Computed values

linear response in r²SCAN run on tetragonal YRh4B4 (yttrium rhodium boride) (P42/n, #86) finished: electron-phonon coupling strength = 0.32 [experimental value: YRh4B4 (P42/nmc): electron–phonon coupling constant 0.69 (by McMillan's formula, from Tc and Debye temperature)]
r2SCAN run on monoclinic nickel dioxide (NiO2) (C2/m, #12) finished: ΔEf = -0.85 eV per atom
r²SCAN with independent particles and HSE06's gap, at long wavelengths run on trigonal S14Se10Te6W15 (P3, #143) finished: independent-particle birefringence Δn in the long-wavelength limit = 0.670, static refractive index in the independent-particle approximation = 3.63
r²SCAN+rVV10 run on Al3SbTe3 (Amm2), temperature: 300 finished: κL along c at 300 K (r2SCAN-BTE) = 2.01 W/(m K)
r2SCAN run on cubic CdZnAl4O8 (cadmium zinc aluminum oxide) (F-43m, #216) finished: net magnetic moment μ = 0.00 μ_B/atom
r2SCAN run on Cu5S2Cl3 (Cm), (10-1) surface finished: surface energy γ = 0.22 J m⁻²
HSE06 run on rhombohedral Sr4HfO6 (strontium hafnium oxide) (R-3c, #167) finished: largest eigenvalue of the κl tensor at 300 K (HSE06 + BTE) = 3.38 W/(m K)
r2SCAN run on Sn7SiO4 (P-4) finished: ΔEf = -1.04 eV per atom
r2SCAN run on LaMg5Sb9Se9S11 (Cm) finished: average volume per atom = 28.2 Å^3/atom
r2SCAN run on hexagonal intermetallic YSc2Al9 (P63/mmc, #194) finished: r2SCAN square-wire resistivity ρ (w = 8 nm, T = 300 K, any SOC correction included) = 37.4 μΩ cm, electron Drude lifetime τD at T = 300 K from r2SCAN, with spin–orbit correction if any = 15.4 fs, Ziman resistivity ρe-ph at T = 77 K (r²SCAN plus SOC correction, if any) = 1.85 μΩ cm, bare plasma frequency from the r2SCAN functional, after any correction for spin-orbit effects = 4.06 eV, (1/ρ)(dρ/dT) of the phonon-limited resistivity at 300 K in r2SCAN with any SOC correction = 0.397 % per K, resistivity anisotropy ρ_max/ρ_min (r2SCAN, with any spin-orbit correction) = 1.09
r²SCAN+rVV10 run on tetragonal CuIn5Se8 (copper indium selenide) (P-42m, #111) finished: shear modulus G = 18 GPa, E = 47 GPa
r2SCAN run on hexagonal intermetallic La3TiBi5 (P63/mcm, #193) finished: density = 9.26 g/cm3, crystal binding energy relative to isolated atoms = 4.04 eV per atom, total DOS at the Fermi energy = 0.335 per eV per atom
r2SCAN run on trigonal Ac4CI2Os (P-3m1, #164) finished: net magnetic moment μ = 0.00 μ_B/atom
Boltzmann transport with scattering in proportion to the density of states (r²SCAN's bands fitted to HSE06's, with spin-orbit coupling) run on trigonal HfSeTe (P3m1, #156), temperature: 300, bands: hse06, doping: 20 finished: Seebeck coefficient α with DOS-proportional scattering at an n-type carrier density of 10²⁰ cm⁻³ and 300 K = -135 uV/K, S (p = 10²⁰ cm⁻³, T = 300 K, τ⁻¹ ∝ DOS) = 36 uV/K
Boltzmann equation in the hybrid HSE06 run on rhombohedral LaFe3IrSb12 (lanthanum iron iridium antimonide) (R-3, #148), temperature: 300 finished: average lattice thermal conductivity at 300 K from the Boltzmann transport equation (HSE06) = 1.81 W/(m K), HSE06-BTE phonon thermal conductivity at 300 K, minimised over all directions = 1.78 W/(m K), ratio of κL along the most conductive direction to that along the least conductive at 300 K (Boltzmann transport, HSE06) = 1.06, mean frequency-normalised phonon linewidth at 300 K from HSE06 Boltzmann transport = 1.28 %, wave-like tunneling fraction of κL at 300 K from the Boltzmann transport equation with HSE06 = 10.26 %
r²SCAN+U run on orthorhombic F3Li7O6V2 (Cmcm, #63) finished: ΔEf = -2.69 eV per atom
optB86b-vdW run on orthorhombic Nd2SbTe5 (Amm2, #38) (remark: 4f levels left out) finished: computed electronic band gap = 0.00 eV
r²SCAN+rVV10 run on orthorhombic CdZn2I6 (cadmium zinc iodide) (Fdd2, #43) finished: ΔEf = -0.66 eV per atom
r²SCAN with independent particles and HSE06's gap, at long wavelengths run on rhombohedral LuO6Sb3 (R-3, #148), gap: HSE06, wavelength: 589, thickness: 500 finished: static refractive index in the independent-particle approximation = 2.18, independent-particle birefringence Δn in the long-wavelength limit = 0.069
r2SCAN run on orthorhombic CaLaAgSe3 (calcium lanthanum silver selenide) (Pnma, #62), (012) surface finished: surface energy γ = 0.65 J m⁻²
Boltzmann equation in r²SCAN, with Si's mass set to 195.1 run on rhombohedral magnesium fluorosilicate (MgSiF6) (R-3, #148), temperature: 300, mass of: Si, mass: 195.1 finished: relative coherence contribution to the lattice thermal conductivity at 300 K (BTE, r2SCAN, one element's mass changed) = 3.10 %, four-phonon scattering fraction for heat-carrying modes at 300 K from the Boltzmann transport equation with r2SCAN and an altered atomic mass for one element = 14.9 %, phonon mean free path at 50% cumulative lattice thermal conductivity at 300 K (BTE, r2SCAN, one element's mass changed) = 28.7 nm, lattice thermal conductivity along the a axis at 300 K from the Boltzmann transport equation in r2SCAN with the atomic mass of one element changed = 8.07 W/(m K), r2SCAN lattice thermal conductivity κ_lat in the b direction at 300 K from the Boltzmann transport equation with one element's mass altered = 8.07 W/(m K), c-axis lattice thermal conductivity at 300 K from the Boltzmann transport equation in r2SCAN with the atomic mass of one element altered = 10.08 W/(m K)
r2SCAN run on monoclinic MnFeNi2B4 (manganese iron nickel boride) (Pm, #6) finished: maximum atomic magnetic moment μ_max = 2.13 μ_B, μ0M = 0.00 T, modulus of the electron spin polarization P(EF) = 0.00 %, ferromagnetic stabilization energy relative to the lowest competing magnetic order = -10 meV per magnetic atom
r2SCAN run on cubic intermetallic Li16Cu5Al11 (F-43m, #216) finished: net magnetic moment μ = 0.00 μ_B/atom
r2SCAN run on tetragonal BaAl2Ge2 (barium aluminum germanide) (I4/mmm, #139) finished: bulk modulus K = 51 GPa